Q: What does LDA give for WRuN2 (Pmm2, #25)?
A: The average DOS within approximately ±0.2 eV of the Fermi level is 0.541 states/eV per atom and the average band velocity magnitude at EF is 3.113 10⁵ m/s.

Q: What does PBEsol give for ordered Ga0.25Al0.75As (Amm2, #38) (uniaxial strain ∥ [100]: +1.5%) (remark: doubtful: the k-mesh, or the interpolation on it, may be too coarse)?
A: The total (electronic + ionic) dielectric constant is 12.7.

In experiments on ZrN (Fm-3m), the shear modulus is 153 GPa (rock salt, average shear modulus), the Young's modulus is 510 GPa (fcc), the C11 is 471 GPa (295 K, neutron scattering) and the C12 is 88 GPa (rock salt).
Q: What does r2SCAN give for rock-salt zirconium nitride (Fm-3m, #225)?
A: The average DOS within approximately ±0.2 eV of the Fermi level is 0.323 states/eV per atom, the average band velocity magnitude at EF is 10.48 10⁵ m/s, the polycrystalline shear modulus in the Voigt-Reuss-Hill approximation is 159.4 GPa, the VRH-averaged elastic modulus E is 398.1 GPa, the elastic constant C11 is 560.5 GPa and the elastic constant C12 is 116.1 GPa.

Q: What does PBEsol give for Ti3V3GeSi2 (P-6, #174)?
A: The theoretical density is 5.489 g/cm³, the average nearest-neighbor distance is 2.494 Å, the length of lattice vector a is 6.672 Å, the unit-cell parameter c is 3.336 Å and the mean distance d_avg of the 12 nearest atoms from the V site is 2.743 Å.

Q: What does PBE+D3(BJ) give for MgSiN2 (R-3m)?
A: The structural energy difference relative to the Pna21 form is 219.3 meV/atom.

Task: estimate the LAK result for KYS2 (R-3m, #166) (uniaxial strain ∥ [11-20]: +1%).
Answer: orientationally averaged effective hole mass (harmonic average) 0.643 m0

Q: What does PBE+D3(BJ) give for ordered MoSe1.25Te0.75 (P3m1, #156) (remark: doubtful)?
A: The orientationally averaged effective hole mass (harmonic average) is 1.165 m0.

Q: What does PBE give for Ni3SO6 (R3) (spins alternating (10-10) planes)?
A: The theoretical density is 5.260 g/cm³ and the average nearest-neighbor distance is 1.807 Å.

Task: estimate the HSE06 result for Cd2SeTe (P3m1).
Answer: calculated direct band gap 1.148 eV

Task: estimate the SevenNet-0 (machine-learned potential) result for AgBi2S3Br (P21/m) (-1.2% uniaxial strain along [100]).
Answer: mean atomic volume 24.8 A^3/atom

Q: What does PBEsol give for CuSnAl4O8 (C2/m, #12)?
A: The mean distance d_avg of the 6 nearest atoms from the Cu site is 2.175 Å.

Q: What does WC give for Ca2PCl (P3m1, #156)?
A: The electron effective mass m* is 0.76 m0.

Q: What does PBE give for BaHg2CTe (P3m1, #156)?
A: The enthalpy of formation is 0.20 eV/atom.

Q: What does rev-vdW-DF2 give for CdI2-type hafnium diselenide (under biaxial strain of -4.5% in the (0001) plane)?
A: The strain energy Es is 48.52 meV/atom and the avg. in-plane stress (+ = tension) is -7.010 GPa.

Task: estimate the PET-OMAD-S (machine-learned potential) result for ordered Hf0.5Zr0.5C (P4/mmm, #123) (uniaxial [100] strain of -4.5%, laterally clamped).
Answer: lowest q = 0 optical phonon frequency ν_opt (minus sign if imaginary) 173.6 cm-1

Q: What does r2SCAN give for ordered Ta0.5Nb0.5Ru3 (P4/mmm, #123)?
A: The length of lattice vector a is 3.883 Å, the unit-cell parameter c is 7.723 Å, the theoretical density is 12.55 g/cm³, the average nearest-neighbor distance is 2.738 Å, the shortest Ru–neighbor distance in the first coordination shell is 2.737 Å and the distance from ruthenium to the furthest atom in its first coordination sphere is 2.746 Å.